Calculated properties

Formula & Symmetry & System & Theory & Result & experimental value \\
\hline
Nb4CoBe & C2 & - & DFT-r2SCAN & net moment 0.0 μB per atom & - \\
LiIr$_2$Ge (lithium iridium germanide) & Fm$\bar{3}$m & - & DFT-r2SCAN & volume 13 Å³ per atom & - \\
CdGa2Se4 & R-3m & - & r2SCAN+D4 & mean electron mass 0.13 electron masses & CdGa2Se4 (I-4): electron mass 0.14 m_e (single crystal, 13 K, analysis of measured exciton spectra) \\
intermetallic RhIr$_6$Pt & Fm$\bar{3}$m & - & time-dependent r2SCAN & main peak of electron energy loss by TDDFT 34.1 eV & - \\
CsK2CoO4 & I-42m & - & r2SCAN+U & density 3.56 g/cm³ & - \\
Rb2PbGeBr6 & P21 & - & DFT-HSE06 & calculated least direct gap 2.84 eV & - \\
intermetallic Hg$_2$Cd & I4/mmm & - & r2SCAN+rVV10 & energy of formation 0.0 eV per atom & - \\
NaH (sodium hydride) & P6$_3$/mmc & carriers: holes & a thermal average over PBEsol's bands (fitted to HSE06's) & holes' conductivity mass on HSE06's bands 1.045 mₑ & - \\
YGaS$_2$ (yttrium gallium sulfide) & R$\bar{3}$m & - & DFT-HSE06 & calculated least direct gap 2.48 eV & - \\
intermetallic SrSn$_5$ & Immm & - & linear response in PBEsol & electron-phonon coupling λ 0.74 & - \\
intermetallic LiZn$_2$Al & Fm$\bar{3}$m & - & DFT-PBE & volume 15 Å³ per atom & - \\
LuCuTe$_2$ (lutetium copper telluride) & R3m & - & r2SCAN+rVV10 & net moment 0.0 μB per atom & - \\
intermetallic NiHg$_4$ & Im$\bar{3}$m & - & DFT-r2SCAN & resistivity at 300 K 16 μΩ cm & - \\
intermetallic LuPd$_2$Cd & Fm$\bar{3}$m & - & r2SCAN, from the optical spectrum & plasma energy of the free electrons 7.01 eV & - \\
intermetallic HfPtZn & Cmcm & - & DFT-r2SCAN & energy of formation -0.9 eV per atom & - \\
Si$_2$TeO$_7$ & P$\bar{1}$ & - & DFT-HSE06 & calculated least direct gap 5.24 eV & - \\